First-principles data

MACE-MPA-0 (machine-learned potential) run on RuNiAl2 (space group P4/mmm) finished: mean atomic volume = 12.9 A^3/atom
PBE run on Li3Al (space group I4/mmm) finished: mean atomic volume = 17.0 A^3/atom
PBEsol run on MnS (manganese sulfide) (space group Cmc2_1) finished: mean atomic volume = 19.4 A^3/atom; vs expt.: MnS (F-43m): volume 21.95 Å³/atom (diffraction)
PBE run on Be3CaO4 (space group Amm2) finished: mean atomic volume = 9.8 A^3/atom
SevenNet-l3i5 (machine-learned potential) run on ScBi2AlO6 (space group R3) finished: mean atomic volume = 12.7 A^3/atom
PET-OMAD-S (machine-learned potential) run on NiCuAl2 (space group P4/mmm), under biaxial strain of +1.5% in the (001) plane finished: mean atomic volume = 12.4 A^3/atom
PBEsol run on Bi2RuAlO6 (space group R-3) finished: mean atomic volume = 11.5 A^3/atom
PET-OMat-S (machine-learned potential) run on K4CdP2 (space group R-3m) finished: mean atomic volume = 36.8 A^3/atom
PET-MAD-S 1.6 (machine-learned potential) run on Li6Sn5Al (space group P3m1) finished: mean atomic volume = 20.1 A^3/atom
PBE run on Zr2CN (space group C2/c) finished: mean atomic volume = 12.7 A^3/atom
PBEsol run on Sn2Ge5Si (space group R3m), -2% biaxial strain in the (0001) plane finished: mean atomic volume = 24.5 A^3/atom
PBEsol run on Al2PAs (space group R3m), under biaxial strain of +4.5% in the (0001) plane finished: mean atomic volume = 23.1 A^3/atom
rigid-ion Morse (force field) run on Ruddlesden-Popper Ba2SnO4 (space group I4/mmm) finished: mean atomic volume = 16.4 A^3/atom; vs expt.: volume 16.17 Å³/atom (diffraction)
EAM (force field) run on PdCoNi6 (space group R-3m), pressurized to 10 GPa finished: mean atomic volume = 10.9 A^3/atom
r2SCAN run on CoInSn2 (space group P-6m2) finished: mean atomic volume = 21.9 A^3/atom
PBEsol run on wurtzite beryllium oxide (space group P6_3mc), under biaxial strain of -1% in the (0001) plane finished: mean atomic volume = 6.8 A^3/atom; vs expt.: unstrained BeO (P63mc): volume 6.90 Å³/atom (diffraction)